DFT results

According to GGA-PBEsol, Be2SbN3 [Cmc21] (at 10 gigapascals) has a volume per atom of 9.1 Å³ per atom.

According to GGA-PBEsol, SrIn4AgPd2 [Immm] has a volume per atom of 21.8 Å³ per atom.

At the LDA level, GeSeS [P2/m] shows a volume per atom of 20.1 Å³ per atom.

According to GGA-PBEsol, ordered Hf0.25Zr0.25Ti0.5NiGe [Pm] has a volume per atom of 15.5 Å³ per atom.

At the GGA-PBEsol level, Lu4C3 [I-43d] shows a volume per atom of 15.2 Å³ per atom.

At the HSE06 level, LaScNi2Al2 [P-3m1] shows a volume per atom of 18.9 Å³ per atom.

At the GGA-PBEsol level, MgGa2Ge [P4/mmm] shows a volume per atom of 18.0 Å³ per atom.

At the GGA-PBEsol level, Ba3HgN2O [P4/mmm] shows a volume per atom of 22.4 Å³ per atom.

At the HSE06 level, ordered In0.4Ga0.6As [I-4m2] shows a volume per atom of 25.1 Å³ per atom.

At the HISS level, VNi [P4/mmm] shows a volume per atom of 11.4 Å³ per atom.

According to r²SCAN, TaGa2 [P4/mmm] has a volume per atom of 20.3 Å³ per atom.

According to r2SCAN+D3(BJ), SrMg7O8 [P3m1] has a volume per atom of 12.7 Å³ per atom.

At the GGA-PBEsol level, LaGeN2F [Cmcm] shows a volume per atom of 15.3 Å³ per atom.

At the r²SCAN level, LiS [P-6m2] shows a volume per atom of 16.8 Å³ per atom.

At the r²SCAN level, Sc3Co2Ga [P4/mmm] (-2.4% [001] uniaxial strain) shows a volume per atom of 16.6 Å³ per atom.

At the WC level, CsC [Immm] shows a volume per atom of 33.2 Å³ per atom.

At the MACE-MPA-0 (machine-learned potential) level, Mg2CdZnO4 [R-3m] (+1% uniaxial strain along [0001]) shows a volume per atom of 10.8 Å³ per atom.

At the vdW-DF-C09 level, SrSi2-type BaSi2 ((001) biaxial strain, ε = +2.4%) shows a volume per atom of 25.8 Å³ per atom. Experimentally, unstrained BaSi2 (P-3m1) has a volume of 25.20 Å³/atom (diffraction).

According to PET-MAD-S 1.6+D3(BJ) (machine-learned potential), chalcopyrite MgSiN2 (at 10 gigapascals) has a volume per atom of 9.9 Å³ per atom.

According to r²SCAN, ordered In0.5Al0.5Si [P4/mmm] has a volume per atom of 18.6 Å³ per atom.

According to PET-OMat-S (machine-learned potential), BaY2Si6 [R-3m] has a volume per atom of 21.1 Å³ per atom.

According to BEEF-vdW, half-Heusler ZrPtSn (-3% [001] uniaxial strain) has a volume per atom of 22.0 Å³ per atom.

At the N12 level, ZnO [R3m] shows a volume per atom of 11.8 Å³ per atom. In the lab, ZnO (P63mc) shows a volume of 11.90 Å³/atom (293 K, diffraction).

According to SevenNet-0 (machine-learned potential), ordered SrTe0.6S0.2Se0.2 [Cm] has a volume per atom of 34.7 Å³ per atom.

According to optB88-vdW, W2Ta2Si7Ge [I4mm] has a volume per atom of 14.6 Å³ per atom.

According to WC, BaSrMoWO8 [I-4m2] has a volume per atom of 17.9 Å³ per atom.

At the r²SCAN level, ZnLaNi2As2 [P-3m1] shows a volume per atom of 16.8 Å³ per atom.

At the rVV10 level, MoN2 [P-6m2] ((0001) biaxial strain, ε = -1%) shows a volume per atom of 9.6 Å³ per atom.

According to HISS, Cd4SnTe5 [I4/mmm] has a volume per atom of 28.5 Å³ per atom.

According to GGA-PBEsol, Ge3SnO8 [Pmmm] has a volume per atom of 10.2 Å³ per atom.

According to SevenNet-l3i5 (machine-learned potential), YSc2GaC [P4/mmm] has a volume per atom of 19.7 Å³ per atom.

At the vdW-DF2 level, Ba2GaSi [Amm2] shows a volume per atom of 36.4 Å³ per atom.